Calculated properties

We ran r²SCAN, with faces that a learned potential relaxed and DFT didn't on Bi4Mn2Ni3 [P4_2/m] and found that its nanoparticle formation energy ΔEf at a size of 5 nm, using slab models relaxed only with a machine-learned interatomic potential is 0.119 eV atom⁻¹.
We ran r2SCAN on AlCuGe2N4 [Pc] and found that its V/N is 10.9 Å3/atom.
We ran r2SCAN on Pd6In2B [Fm-3m] and found that its E_f is -0.53 eV atom⁻¹.
When N incorporated on the O sublattice in Au3LaO6 [P2_1/m] is calculated with the study of a defect (r²SCAN, against HSE06's band edges), the defect formation energy (DFE) with EF at the center of the band gap, under defect-favoring growth conditions is 3.89 eV.
When SrCa4O5 [I4/m] is calculated with G0W0@r²SCAN (with r²SCAN's spin-orbit coupling added), the theoretical G0W0+SOC direct band gap is 6.33 eV and the theoretical energy of the minimum direct gap above Eg in G₀W₀ with SO coupling is 0.09 eV.
We ran r²SCAN+rVV10 on C3Cs3InK2N6 [P1] and found that its E_f is -0.50 eV atom⁻¹.
We ran r2SCAN on a (111) slab of BaMo4Na3O12 [Im-3] and found that its surface energy is 1.27 J/m².
When AlP2Sc [P3m1] is calculated with r2SCAN, the net spin moment is 0.00 μB/atom.
When Ba2CCsF4N5Sr [Cmme] is calculated with r²SCAN+rVV10, the theoretical VBM–CBM gap is 3.12 eV.
When the (120) surface of MnGa3Nb11WO36 [P1] is calculated with r2SCAN, the surface energy is 0.96 J/m².
We ran r2SCAN on PdPt3Sc4O14 [C2/m] and found that its modulus of elasticity in shear is 109 GPa and its Young's modulus (Y) is 278 GPa.
We ran r2SCAN on Ho2O4SiTe [Pbcm] and found that its bulk elastic modulus is 125 GPa.
We ran r²SCAN+rVV10 on B20Er3Ho3Ta4 [P6/mmm] and found that its E_f is -0.83 eV atom⁻¹.
We ran r2SCAN on a (310) slab of Pd12W [Im-3] and found that its surface energy is 1.69 J/m².
We ran r2SCAN on BiO48Sn4V15 [P1] and found that its E_f is -2.24 eV atom⁻¹.
We ran r2SCAN on NbC [P2/m] (no spin) and found that its V/N is 11.2 Å3/atom. As measured, NbC (Fm-3m) has a volume of 11.16 Å³/atom (diffraction).
When MgRh2Zr [Fm-3m] is calculated with r2SCAN, the bulk elastic modulus is 163 GPa.
When cubic K2O3Sn2 is calculated with r2SCAN, the E_f is -1.59 eV atom⁻¹.
When HgO14Ru4Tl3 [R-3m] is calculated with r2SCAN, the D_calc is 8.95 g/cc, the energy relative to competing phases is -8 meV/atom, the atomisation energy per atom is 4.26 eV atom⁻¹ and the N(EF) is 0.27 per eV per atom.
We ran PBEsol on Ga2SiTa [Cmmm] and found that its net spin moment is 0.00 μB/atom.
We ran r2SCAN on Hg2Mg4Rh5 [P4/mmm] and found that its D_calc is 9.40 g/cc, its atomisation energy per atom is 3.48 eV atom⁻¹ and its N(EF) is 0.448 per eV per atom.
We ran r2SCAN on a (0001) slab of KMo3N4 [P-3m1] and found that its E_vac − EF is 2.37 eV.
We ran r2SCAN on a (101) slab of orthorhombic CKN [Pmmn] and found that its surface energy is 0.13 J/m².
When LiTi2CO2 [P63/mmc] is calculated with r2SCAN, the V/N is 9.6 Å3/atom.
We ran r²SCAN+rVV10 on the (100) surface of NbIrPt6B [P4/mcc] and found that its surface energy is 2.01 J/m².
We ran r2SCAN on CeCmO4 [P4/nmm] (remark: the magnetic order is undecided) and found that its maximum local magnetic moment is 5.89 μ_B, its μ_0M_s is 0.88 T, its magnitude of the spin polarisation of the Fermi-level density of states is 100 % and its energy by which FM order is favored over the best competing order is 0.0 meV per magnetic atom.
We ran r²SCAN+rVV10 on Al2Te4V [R-3m] and found that its interlayer slip barrier per unit area is 1.44 meV Å⁻² and its sliding barrier ΔE_slide (larger value if there are two inequivalent gaps) is 1.44 meV Å⁻².
When a (010) slab of FHHgO [P2_12_12_1] is calculated with r²SCAN+rVV10, the VBM depth below vacuum (semi-local functional) is 6.93 eV and the EA (semi-local DFT) is 5.35 eV.
When NaMgZnBeScSe5 [Pm] is calculated with r2SCAN, the theoretical VBM–CBM gap is 1.69 eV.
We ran HSE06 on Cr11O24V4 [R3] and found that its V/N is 9.8 Å3/atom.
We ran r2SCAN on Sc3C2 [C2/m] (remark: the magnetic order is undecided) and found that its net spin moment is 0.18 μB/atom.
We ran r²SCAN+rVV10 on wolframite-type MoNiO4 [P2/c] and found that its V/N is 10.4 Å3/atom.